DFT results

[DFT-PBEsol] AlB2-type CrB2 (space group P6/mmm): density of states within about 0.2 eV of the Fermi level = 0.863 states/eV per atom, mean Fermi velocity = 2.631 10⁵ m/s, spin polarisation near the Fermi level = 57.91 %, elastic constant C11 = 598.5 GPa, elastic constant C12 = 180.5 GPa, elastic constant C44 = 181.2 GPa [measured: C11 = 583.7 GPa (single crystal, 300 K, rectangular parallelepiped resonance), C12 = 117.3 GPa (single crystal, 300 K, rectangular parallelepiped resonance), C44 = 143.1 GPa (single crystal, 300 K, rectangular parallelepiped resonance)]